Simulation summary

TaGe2 (space group P6222), Ni substituting for Ge (site 2 of 2), 16.7% Ni by HSE06 => density of states within about 0.4 eV of the Fermi level 0.430 states/eV per atom
MgGa2Te4 (space group I-42m), (101) surface, 21.4 Å film by optB86b-vdW (remark: doubtful: it includes the strain energy of another functional's geometry) => surface energy 0.44 J/m²
YbCdSn (space group P-62m), (10-10) surface, 19.4 Å film by mBEEF (remark: doubtful: it includes the strain energy of another functional's geometry) => surface energy 0.91 J/m²
Cu2ZnSnS4 (space group I-4), Ni substituting for Sn, 1 in 5 by PBEsol+SOC => net spin moment of the cell 1.97 μB, largest spin moment on one atom 0.969 μB, largest orbital moment on one atom, in size 0.086 μB
monoclinic In3Al2NP4 (space group Cm), (010) surface plane, 3.9 Å film by HSE06 => electron affinity 3.30 eV
tetragonal CdHg2ZnTe4 (space group P-4m2), neutral point defect Cd_Zn, 32-atom cell, from the pure elements by LDA => defect formation energy 0.06 eV
Ba3In2Ge2 (space group Immm) by PET-OMat-S (machine-learned potential) => volume 35.5 Å³ per atom
ScIn2AlN4 (space group P2/m), As substituting for N (next to 2 Al, 3 In and 1 Sc), 1 in 16 by SevenNet-0 (machine-learned potential) => substitution energy 2.67 eV
baddeleyite-type TiO2 (space group P21/c), Ge substituting for O (3-fold site), 12.5% Ge by GFN1-xTB (tight binding) => calculated widest gap near the Fermi level 1.580 eV, calculated gap between filled and empty levels 0.000 eV [experiment: TiO2 (TiO2(B)): band gap = 3.0 eV (n-type)]
monoclinic GeBi4S7 (space group Cm), point defect Sb_Bi (site 2 of 4), 1 in 12 by r²SCAN+rVV10 => lattice constant a 13.02 Å, lattice constant b 3.959 Å, lattice constant c 11.95 Å, mean distance from the doped site to its 6 nearest neighbours 2.817 Å, change in volume per atom 0.191 %
orthorhombic Pt4AuZn3 (space group Fmmm) by PBEsol (remark: doubtful: it relaxed to a cell whose proportions differ from the given one's by over 8%) => volume 14.5 Å³ per atom
rhombohedral cesium calcium iodide (CsCaI3) (space group R-3c), neutral point defect V_I, 30-atom cell by PBEsol => net spin moment of the cell 1 μB, largest spin moment on one atom 0.086 μB
trigonal Ba3HfTi2O9 (space group P-3m1) by CAM-B3LYP => calculated widest gap near the Fermi level 6.796 eV, calculated gap between filled and empty levels 6.796 eV
rhombohedral RuCo2PtAl4 (space group R-3m), neutral point defect Ru_Pt, 32-atom cell by r²SCAN => mean outward shift of the defect site's first shell of neighbours -0.022 Å, largest shift of a host atom 0.055 Å
rhombohedral CdGa4Bi4S (space group R3m), (010) surface plane, 6.6 Å film by r²SCAN+D4 => electron affinity 4.12 eV
BSe (space group R3m) by HSE06+D3 => volume 16.4 Å³ per atom
monoclinic SnBiSbTe4 (space group P2/m) by rVV10 => energy of formation -0.21 eV per atom
tetragonal Cu2ZnAlTe4 (space group I-42m), neutral point defect Al_Cu, 32-atom cell, from the pure elements by r²SCAN+rVV10+SOC (remark: doubtful: it includes the strain energy of another functional's geometry) => defect formation energy -1.32 eV
tetragonal LaAuIn5 (space group P4/mmm), point defect Al_In (12-fold site), 1 in 20 by SevenNet-l3i5 (machine-learned potential) => substitution energy 0.25 eV
Ba4PtPd2 (space group I-42d), Au substituting for Pt, 1 in 4 by MACE-MPA-0 (machine-learned potential) => substitution energy 0.12 eV
alpha-OsP4 (space group P21/c), (010) surface, 4.7 Å film by r²SCAN => ionization potential 5.45 eV
rhombohedral Ba3NiO4 (space group R-3c), point defect Cu_Ni, 1 in 4 by PBEsol => net spin moment of the cell 7 μB, largest spin moment on one atom 1.269 μB
monoclinic CaYO2Cl (space group C2/m), (010) surface plane, 5.9 Å film by LDA (remark: doubtful: it includes the strain energy of another functional's geometry) => surface energy 0.97 J/m²
1T-titanium ditelluride (space group P-3m1), point defect Se_Te, 1 in 18 by BEEF-vdW (remark: doubtful: it includes the strain energy of another functional's geometry) => substitution energy -0.61 eV
Sc9Al3N2 (space group P-3m1) by AM05 => density of states within about 0.4 eV of the Fermi level 0.769 states/eV per atom
monoclinic Ca2MgTl4Al2 (space group C2/m) by r²SCAN+rVV10 (remark: doubtful: the cell and its end members may not have kept one structure) => energy of mixing from Ca3Tl4Al2 and Mg3Tl4Al2 in the C2/m structure -17.35 meV/atom
MnP-type nickel monosilicide by HSEsol => calculated band gap 0.00 eV [experiment: band gap = 0 eV (a metal, no gap)]
tetragonal manganese mononitride (MnN) (space group I4/m), (110) surface plane, 10.5 Å film by HSE06 => density of states within about 0.2 eV of the Fermi level 0.296 states/eV per atom
tetragonal Rb2ZrCl4Br2 (space group I4/m), point defect Ta_Zr, 1 in 4 by SCAN0 => calculated gap between filled and empty levels 2.700 eV, net spin moment of the cell 1 μB, largest spin moment on one atom 0.745 μB
tetragonal GeScBiTe4 (space group I-4m2) by vdW-DF3-opt1 (remark: doubtful: the cell and its end members may not have kept one structure) => energy of mixing from GeSc2Te4 and GeBi2Te4 in the I-4m2 structure 25.72 meV/atom
Sc3AlAs4S16 (space group I-4) by GW (G0W0 from PBEsol) => calculated band gap 2.78 eV
InGa5N2As4 (space group Pm), Bi substituting for As (site 3 of 4), 1 in 8 by PBEsol+D3(BJ) => calculated gap between filled and empty levels 0.000 eV